Calculated properties

PtAg2In [I-4m2] | GGA-PBEsol (remark: doubtful: it relaxed to a cell whose proportions differ from the given one's by over 8%) | bulk elastic modulus: 143 GPa
CaTe [P63/mmc] | DFT-LDA | atomic volume: 30.4 Å^3/atom [expt.: CaTe (Fm-3m): volume = 31.93 Å³/atom (diffraction)]
SnGeO4 [I-4m2], +2% biaxial strain in (001), no Poisson relaxation | r2SCAN0 | calculated minimum direct band gap: 4.538 eV
Ir4Fe [R-3m] | GGA-PBEsol | speed of sound (shear waves, polycrystal): 3.212 km s⁻¹ | θD from the mean sound velocity: 444.8 K
Mn2FeIn [F-43m] | GGA-PBEsol (remark: not the ground state) | ρ: 8.587 g/cm^3 | average nearest-neighbor distance ⟨dNN⟩: 2.602 Å | unit-cell edge length a: 6.009 Å | mean In-site bond distance (CN = 8): 2.602 Å
SiSH2 [Cm] | r2SCAN+rVV10 | lowest ω_opt(Γ) (< 0 if imaginary): 83.54 cm⁻¹
InSb2 [P-3m1] | GGA-PBEsol | atomic volume: 28.1 Å^3/atom
Sr2SiO4 [Fddd] | GGA-PBEsol | heat of formation: -3.07 eV per atom [expt.: Sr2SiO4 (Pnma): formation enthalpy = -2270.5 kJ/mol (298 K)]
Sr4ZrPb3O12 [P-1] | r²SCAN | atomic volume: 14.5 Å^3/atom
WC-type VN | OFR2 | atomic volume: 8.5 Å^3/atom [expt.: VN (Fm-3m): volume = 8.77 Å³/atom (diffraction)]
BiSbTe3 [Pmn21] | rVV10 | electron effective mass m*: 0.10 m_e
Y2BiSbO8 [Cmmm] | GGA-PBEsol | atomic volume: 13.8 Å^3/atom